Calculated properties

| crystal | symmetry | functional | result | observed |
|---|---|---|---|---|
| C14 ScFe2 | P63/mmc | r2SCANh | formation energy from the elements -0.09 eV per atom | - |
| Er3Al5O12 | Ia-3d | PBE+D3 | volume per atom 10.7 Å^3/atom | volume 10.78 Å³/atom (293 K, diffraction) |